First-principles data

formula; space group; system; functional; V/N [Å³ per atom]; expt.
MgLaNi2P2; P-3m1, #164; -; r²SCAN; 16.0; -
ordered GaSb0.75P0.25; P-43m, #215; -; GGA-PBEsol; 26.2; -
CsRbNaIrCl6; F-43m, #216; -; vdW-DF3-opt2; 26.1; -
orthorhombic NiGe; -; uniaxial [001] strain of -2%; PET-OMAD-S (machine-learned potential); 13.0; unstrained NiGe (Pnma): volume = 13.40 Å³/atom (diffraction)
Sn3TeSe5; R3, #146; -; r2SCAN+rVV10+SOC; 27.5; -
BaSr2NiSi2O8; P-3m1, #164; -; GGA-PBEsol; 12.8; -
TaMo3N4; P-3m1; -; r²SCAN; 10.2; -
Sc2Co3Ir; R-3m, #166; -; HSE; 13.7; -
Cs2Cd2SnTe4; C2/m, #12; -; GGA-PBEsol; 36.8; -
Cs2SN2; R-3m, #166; -; LDA; 25.6; -
Sr2TiSnO6; C2/m, #12; -; HISS; 12.3; -
CuGaO2; I-42d, #122; -; r²SCAN; 11.7; CuGaO2 (R-3m): volume = 11.32 Å³/atom (diffraction)
tetragonal SiS2; I-42d; -; GGA-PBEsol; 21.7; volume = 21.34 Å³/atom (diffraction)
Al4P3As; R3m; at 6 GPa; PET-OMAD-S+D3(BJ) (machine-learned potential); 19.3; -
Ga2PSb; R3m; -; MACE-MPA-0+D3(BJ) (machine-learned potential); 24.2; -
Zn2GaPN4; I-4, #82; -; PET-OMAD-S (machine-learned potential); 10.6; -